trigonal Li4CSe6O in P31m
functional: DFT (PBE)
density: 3.924 g/cm³
mean distance to the nearest neighbour: 2.194 Å
lattice constant a: 5.962 Å
lattice constant c: 7.280 Å
mean distance from the Se site to its first shell of neighbours: 1.947 Å

Mo2Se3Te in P3m1, +1.5% uniaxial strain along [0001], other dimensions held
functional: HSE06@PBE
computed band gap: 1.09 eV
experiment: Mo2Se3Te (alloy, P63/mmc): optical gap 1.42 eV (1 layer, photoluminescence peak)

zinc blende aluminum monophosphide
functional: DFT (PBEsol)
volume: 20.5 Å³ per atom

rhombohedral ordered GaP0.5Sb0.5 in R3m, -2% biaxial strain in the (0001) plane
functional: DFT-LDA
density of states within about 0.2 eV of the Fermi level: 0.045 states/eV per atom
energy relative to the unstrained cell: 9.273 meV/atom
mean in-plane stress, positive in tension: -3.253 GPa

orthorhombic Ag6SnSb in Pmm2, +3% biaxial strain in the (001) plane
functional: DFT (PBEsol)
density of states within about 0.2 eV of the Fermi level: 0.261 states/eV per atom
mean in-plane stress, positive in tension: 3.033 GPa

CaCo2O4 in Fd-3m
functional: TASK
electron effective mass: 1.79 electron masses

rhombohedral CoFe in R-3m
functional: DFT (PBEsol)
volume: 10.8 Å³ per atom
experiment: CoFe (Pm-3m): volume 11.66 Å³/atom (diffraction)

cubic GeS (germanium(II) sulfide) in Fm-3m, on the lattice of GeSe
functional: DFT (r2SCAN)
Poisson's ratio (Hill average): 0.132
longitudinal speed of sound in a polycrystal: 4.932 km/s
transverse speed of sound in a polycrystal: 3.211 km/s
elastic Debye temperature: 372.9 K

anti-Ruddlesden-Popper Ca4Sb2O in I4/mmm, on the lattice of Ca4Bi2O
functional: DFT (PBEsol)
computed smallest direct gap: 1.145 eV

YP2 in P6/mmm
functional: DFT (PBEsol)
lattice constant a: 4.120 Å
lattice constant c: 3.693 Å
density: 4.614 g/cm³
mean distance to the nearest neighbour: 2.590 Å

NaV4BiO8 in R3m
functional: DFT (PBE)
remark: doubtful
formation energy: -1.94 eV per atom

hexagonal MnTe (manganese monotelluride) in P63/mmc
functional: PW91
remark: doubtful
density of states within about 0.2 eV of the Fermi level: 0.283 states/eV per atom

orthorhombic W2MoReS8 in Imm2, -2.4% uniaxial strain along [100]
functional: GFN1-xTB (tight binding)
remark: doubtful: it relaxed to a cell whose proportions differ from the given one's by over 8%
volume: 17.0 Å³ per atom

tetragonal ordered AlAs0.5Sb0.5 in P-4m2
functional: vdW-DF-cx
remark: without LO-TO splitting
highest zone-center phonon: 358 cm⁻¹

monoclinic VPtSe2Te2 in P2/m
functional: PW91
remark: doubtful: it includes the strain energy of another functional's geometry
formation energy: -0.36 eV per atom

ZrO2 in P42/nmc, -1.2% biaxial strain in the (001) plane
functional: rigid-ion Morse (force field)
remark: doubtful
energy relative to the unstrained cell: 7.635 meV/atom
mean in-plane stress, positive in tension: -9.450 GPa

wurtzite cadmium monosulfide, -1.2% biaxial strain in the (0001) plane
functional: DFT (PBEsol)
remark: without LO-TO splitting
highest zone-center phonon: 302 cm⁻¹
experiment: CdS (F-43m): highest zone-centre phonon 246 cm⁻¹ (film, 4.1 nm, 100 K, in situ resonant Raman)

rhombohedral NaInSe2 in R-3m, +2.4% uniaxial strain along [1-100]
functional: revPBE+D3(BJ)
volume: 23.9 Å³ per atom
experiment: unstrained NaInSe2 (R-3m): volume 23.79 Å³/atom (diffraction)

Pb2CdS2Se in P3m1
functional: DFT (PBE)
computed smallest direct gap: 0.632 eV

SrTiO3 in P4mm, +1.6% biaxial strain in the (001) plane, other dimensions held
functional: GW (G₀W₀@LDA)
computed smallest direct gap: 3.805 eV
experiment: unstrained SrTiO3 (cubic perovskite, Pm-3m): smallest direct gap 3.75 eV (Γ-Γ)

orthorhombic Sr4PdPb in Pmn21, -2.4% uniaxial strain along [010]
functional: DFT (PBE)
lattice constant a: 5.388 Å
lattice constant b: 8.124 Å
lattice constant c: 10.12 Å
density: 4.978 g/cm³
mean distance to the nearest neighbour: 3.229 Å
shortest distance from Pb to its first shell of neighbours: 3.391 Å

RbAlF4 in P4/mmm
functional: DFT (PBE)
computed smallest direct gap: 7.229 eV

B2NP in Cm
functional: GLLB-SC
computed band gap: 1.44 eV

ScAg2 in I4/mmm, +1.5% uniaxial strain along [110]
functional: DFT (PBE)
lattice constant a: 3.594 Å
lattice constant c: 8.925 Å
density: 7.513 g/cm³
mean distance to the nearest neighbour: 2.926 Å
shortest distance from Ag to its first shell of neighbours: 2.926 Å
longest distance from Ag to its first shell of neighbours: 2.980 Å
experiment: unstrained ScAg2 (MoSi2 type, I4/mmm): a = 3.519, c = 8.992 Å

rhombohedral LiPtF6 in R-3, -0.75% biaxial strain in the (0001) plane
functional: rSCAN
volume: 11.5 Å³ per atom

trigonal ordered Si0.5Ge0.5 in P-3m1
functional: PET-MAD-S 1.6 (machine-learned potential)
remark: without LO-TO splitting
highest zone-center phonon: 484 cm⁻¹
experiment: Si0.5Ge0.5 (diamond-type random alloy, Fd-3m): highest zone-centre phonon 490 cm⁻¹ (film, 300 K, Raman scattering)

tetragonal LaYAl2O6 in I-42m
functional: SevenNet-0 (machine-learned potential)
lowest optical phonon at the zone centre (negative if imaginary): -117.1 cm⁻¹

cementite-type tricobalt carbide, -1.2% uniaxial strain along [100]
functional: MACE-MPA-0 (machine-learned potential)
volume: 8.9 Å³ per atom

cubic VCoSi in F-43m
functional: DFT (PBEsol)
Poisson's ratio (Hill average): 0.272
longitudinal speed of sound in a polycrystal: 7.771 km/s
transverse speed of sound in a polycrystal: 4.347 km/s
elastic Debye temperature: 615.1 K
hole mass (harmonic mean over directions): 0.669 m_e

orthorhombic NbVN2 in Pmm2, +1.5% biaxial strain in the (001) plane
functional: DFT (r2SCAN)
density of states within about 0.2 eV of the Fermi level: 0.099 states/eV per atom
energy relative to the unstrained cell: 9.875 meV/atom
mean in-plane stress, positive in tension: 10.66 GPa

TiOCl, sheet
functional: DFT (PBEsol)
work function: 5.16 eV

monoclinic Ta2WMo2 in C2/m, +0.5% biaxial strain in the (001) plane
functional: PET-MAD-S 1.6 (machine-learned potential)
volume: 16.7 Å³ per atom